Simulation summary

r²SCAN+rVV10 run on KNaCl2 [Pmmn] finished: V/N = 26 Å³/atom
r²SCAN+rVV10 run on Ag2WS4 [I-42m] finished: V/N = 24 Å³/atom
r²SCAN run on CaCu [Cmcm] finished: V/N = 24 Å³/atom
HSE06 run on Rb2BeSiO4 [F-43m] finished: calculated minimum direct band gap = 6.47 eV
r²SCAN+rVV10 run on Y2AsI2 [P-3m1] finished: calculated band gap = 0.0 eV
Boltzmann equation in r²SCAN run on KLaF4 [P4/mmm], temperature: 300 finished: average κ_L (r2SCAN, 300 K) = 4.9 W/(m·K)
HSE06 run on PdPtSBr2 [Cm] finished: calculated minimum direct band gap = 2.15 eV
r²SCAN run on Li2IrN [P4/mmm] finished: ρ = 5.64 g/cm3, atomization energy per atom = 4.09 eV/atom, total DOS at the Fermi energy = 0.171 per eV per atom
r²SCAN run on Tl2ZrTeO6 [Fm-3m] (remark: without LO-TO splitting) finished: maximum zone-center phonon frequency (no LO-TO splitting) = 764 cm-1
PBEsol run on Hf3InC [Pm-3m] finished: net spin moment = 0.0 Bohr magnetons per atom
Boltzmann equation in PET-MAD, on a structure that the potential relaxed and DFT didn't run on Na2AgSb [Cmcm], temperature: 300 finished: Tr(κ_L)/3 at 300 K (BTE, ML interatomic potential) = 1.29 W/(m·K), BTE-calculated κ_latt in the direction of easiest heat flow at 300 K (ML interatomic potential) = 1.75 W/(m·K), lattice thermal conductivity along the least conductive direction at 300 K (BTE, machine-learned potential) = 0.94 W/(m·K), lattice thermal conductivity anisotropy ratio κ_max/κ_min at 300 K (BTE, machine-learned potential) = 1.85, mean phonon thermal conductivity κ_ph at 300 K for isotopically pure material (Boltzmann transport, machine-learned force field) = 1.30 W/(m·K), MLIP-predicted mean relative line width of the phonon modes at 300 K from the Peierls-Boltzmann equation = 3.9 %
Boltzmann equation in r²SCAN, with Ga's mass set to 27 run on rhombohedral LaGaO3 [R-3c], temperature: 300, grain: 20, mass of: Ga, mass: 27.0 finished: κ_l,avg (300 K, BTE, r2SCAN, mass of one element modified) = 4.49 W/(m·K), maximum directional κ_L at 300 K from the r2SCAN phonon Boltzmann transport equation with one element's mass modified = 5.39 W/(m·K), minimum over directions of the lattice thermal conductivity κ_l at 300 K from r2SCAN Boltzmann transport with mass substitution on one element = 4.04 W/(m·K), ratio of maximum to minimum directional lattice thermal conductivity at 300 K from the Boltzmann transport equation with r2SCAN and an altered atomic mass for one element = 1.33, isotopically pure average lattice thermal conductivity at 300 K (r2SCAN, BTE, one element's mass changed) = 4.51 W/(m·K), mean relative phonon linewidth at 300 K (BTE, r2SCAN, one element's mass changed) = 3.8 %
a learned potential, which relaxed it where DFT didn't run on HgNbO3 [P-1] finished: MLIP equilibrium volume V_0 = 14.89 Å³/atom, formation energy ΔE_f predicted by a machine-learned interatomic potential (MLIP) for its own relaxed structure = -2.092 eV/atom, distance to the convex hull for the structure optimised solely with a machine-learnt potential = 48 meV atom⁻¹
r²SCAN run on CaGeSb2 [P4/mmm] finished: net spin moment = 0.0 Bohr magnetons per atom
r²SCAN+D4 run on As4Te5I2 [R-3m] finished: calculated band gap = 0.6 eV
r²SCAN+rVV10 run on KB2PO6 [Pna21] finished: V/N = 13 Å³/atom
PBE run on LaMg2Cd [Fm-3m] finished: V/N = 25 Å³/atom
DD-RSH-CAM with spin-orbit coupling run on CsAgTe [P63/mmc] finished: calculated DD-RSH-CAM direct–fundamental gap difference E_g,dir − E_g = 0.00 eV
linear response in r²SCAN run on CaRh3B2 [P6/mmm] finished: λ_ep = 0.14
r²SCAN+rVV10 run on β-BiI [C2/m] finished: V/N = 40 Å³/atom; vs lab value: volume 39.78 Å³/atom (diffraction)
r²SCAN run on NbSe4 [C2/c] finished: width of the transparency window above the lowest plasmon = 0.12 eV, spectral width of the hyperbolic region = 0.53 eV, C* (CIE L*C*h) = 4, perceptual lightness L* = 60, a* value = -4, b* (yellowness/blueness) = 0.00
HSE06 run on CoSc(BO3)2 [R32] finished: calculated band gap = 3.9 eV
r²SCAN, from the Fermi surface run on Ti4AlSi7 [I-4m2] finished: directionally averaged Drude plasma energy = 2.52 eV
an independent-particle absorption spectrum (r²SCAN, shifted to HSE06's gap) run on Cs2VOF5 [I4mm], gap: HSE06, wavelength: 228, thickness: 500 finished: calculated optical absorption edge minus bandgap = 0.93 eV, polarization-dependent absorption edge shift = 0.03 eV, abs. coeff. (228 nm) = 0.25 per μm, photovoltaic efficiency limit for an absorber thickness of 500 nm = 0.0 %, Abbe's number = 38.4